| Crystal | Symmetry | Case | Theory | Remark | Result | experiment |
|---|---|---|---|---|---|---|
| Al2Ga2GeO8 | No. 12 | (001) facet, t_film = 22.9 Å | WC | - | conduction band minimum below the vacuum level 5.36 eV | - |
| FePt2Ni | Pmmm | - | DFT-PBE | - | average DOS within approximately ±0.2 eV of the Fermi level 1.015 states/eV per atom; Fermi velocity averaged over the Fermi surface 3.223 10⁵ m/s; near-EF spin polarization -40.11 %; largest on-site spin moment 3.023 Bohr magnetons | - |
| Cd3Se2Te2Zn | No. 156 | point defect Cu_Zn, 1 in every 4 substituted | DFT-r2SCAN | doubtful: the moment doesn't fit the electron count, so bands are partly filled on this k-mesh | net spin magnetization integrated over the cell 0.548 Bohr magnetons; largest on-site spin moment 0.224 Bohr magnetons | - |
| ordered InTe0.5S0.5 | No. 31 | (100) facet, t_film = 6.4 Å | HSEsol | - | theoretical minimum direct band gap 0.889 eV | - |
| AlGa5As4Sb2 | P1 | - | r2SCAN+D3(BJ) | - | conduction-band effective mass 0.05 m₀ | - |
| MnFe6Co | P4/mmm | Cu substituting for Co, 1 in 4 | DFT-r2SCAN | - | average DOS within approximately ±0.4 eV of the Fermi level 0.702 states/eV per atom; near-EF spin polarization -33.75 %; net spin magnetization integrated over the cell 80.63 Bohr magnetons; largest on-site spin moment 2.911 Bohr magnetons | - |
| ordered Sn1.5Ge0.5C | No. 156 | (11-20) facet, t_film = 7.5 Å | DFT-PBEsol | - | ionization energy 4.45 eV | - |
| ordered CdS0.5Se0.5 | No. 156 | (11-20) facet, t_film = 8.4 Å | DFT-PBEsol | - | ionization energy 5.98 eV | - |
| NiSi | Pmmn | (010) surface, 11.5 Å film | DFT-PBEsol | - | average distance from each atom to its closest neighbor 2.310 angstrom; slab thickness d between the centres of the outermost atoms 9.832 angstrom; shortest interatomic distance 2.258 angstrom | - |
| C4PbSi3 | No. 25 | - | DFT-PBEsol | - | length of lattice vector a 3.212 angstrom; b-axis lattice constant 6.484 angstrom; c-axis lattice parameter 4.578 angstrom | - |
| BiCdClO2 | No. 11 | - | MACE-MPA-0+D3(BJ) (machine-learned potential) | - | E_f -1.42 eV/atom | - |
| ordered Hf0.5Ti0.5O2 | - | film, in (001) orientation,, about 7 Å thick, orientation given in the ordered crystal's axes, with tellurium in place of the outermost oxygen | DFT-HSE06 | - | ionization energy 5.37 eV | - |
| WC-type NV | - | (11-20) facet, t_film = 5.5 Å | RPBE | - | vacuum work function 3.93 eV | NV (Fm-3m): work function = 3.56 eV |
| KYF4 (potassium yttrium fluoride) | No. 166 | (11-20) facet, t_film = 5.9 Å | HSE06@PBE | - | ionization energy 9.65 eV | - |
| Cd5S4Se | R3m | (11-20) surface, 4.2 Å film | DFT-PBEsol | - | ionization energy 5.91 eV | - |
| CrSb2 | Pnnm | - | DFT-PBEsol | not the ground state; doubtful: it relaxed to a cell whose proportions differ from the given one's by over 8% | magnetic moment 0.67 μB per atom | CrSb2 (I4/mcm): saturation moment per atom = 0.4 μB (saturation moment) |
| W2MoS3Se3 | Cm | sheet, 1 layer | rev-vdW-DF2 | - | conduction-band effective mass 0.45 m₀ | - |
| InN (indium nitride) | - | film, in (110) orientation,, thickness of about 11 Å, with substitution of the outermost In by Ga | PBE0@PBE | - | conduction band minimum below the vacuum level 5.15 eV | - |
| Ca2MgCdF8 | Pmm2 | - | DFT-PBE | doubtful | hole effective mass (harmonic mean over directions) 3.332 m₀; Γ-point frequency of the computational cell's topmost phonon branch 419.9 cm^-1 | - |
| MoS2 | - | sheet | DFT-PBE | - | conduction band minimum below the vacuum level 4.30 eV | - |
| AsB12P | No. 160 | - | DFT-PBEsol | - | E_f -0.22 eV/atom | - |
| ZnCo3Br8 (zinc cobalt bromide) | - | freestanding sheet | DFT-PBEsol | - | conduction band minimum below the vacuum level 5.74 eV | - |
| ZrSSe | - | neutral Se vacancy in a sheet, 36-atom cell | HSEsol | - | theoretical maximum gap around the Fermi energy 1.526 eV; theoretical E_gap (HOMO-LUMO) 0.147 eV; net spin magnetization integrated over the cell 0.000 Bohr magnetons; largest on-site spin moment 0.000 Bohr magnetons | - |
| rocksalt CaSe | - | - | HSE06@PBE | - | theoretical maximum gap around the Fermi energy 3.071 eV; theoretical E_gap (HOMO-LUMO) 3.071 eV | band gap = 3.85 eV (NaCl type, single crystal, 2 K, indirect, X conduction band to Gamma valence band) |
| 3C-AlN | - | (110) facet, t_film = 20.1 Å | HSE06@PBE | - | ionization energy 6.56 eV | AlN (P63mc): ionisation energy = 9.5 eV (air-exposed epitaxial film, unchanged after sputter and anneal, synchrotron ARUPS) |
| MoS3SeTi | No. 156 | neutral point defect v_Ti, 24-atom supercell | DFT-r2SCAN | doubtful | average DOS within approximately ±0.4 eV of the Fermi level 0.084 states/eV per atom | - |
| MnAu2 | I4/mmm | (001) surface, 12.9 Å film | DFT-PBEsol | - | average DOS within approximately ±0.2 eV of the Fermi level 0.495 states/eV per atom; near-EF spin polarization -42.11 %; largest on-site spin moment 3.902 Bohr magnetons | - |
| WMo3S8 | Cm | sheet, 2 layers | r2SCAN+D3(BJ) | - | conduction-band effective mass 0.42 m₀ | - |
| Ta3HfNbC5 (tantalum hafnium niobium carbide) | No. 8 | - | MACE-MPA-0 (machine-learned potential) | - | polycrystalline shear wave velocity 2.369 km s⁻¹; Debye temperature derived from elastic moduli 348.1 K | - |
| InAlGaN3 (indium aluminum gallium nitride) | No. 8 | - | DFT-PBEsol | doubtful: it includes the strain energy of another functional's geometry | E_f -0.62 eV/atom | - |
| η2-AlCu | No. 12 | (100) facet, t_film = 10.9 Å | DFT-PBE | - | γ_surf 1.52 J/m^2 | - |
| ordered Hf0.8Zr0.2S2 | No. 12 | freestanding sheet, 2 ML | PBE+D3(BJ) | - | ionization energy 6.34 eV | - |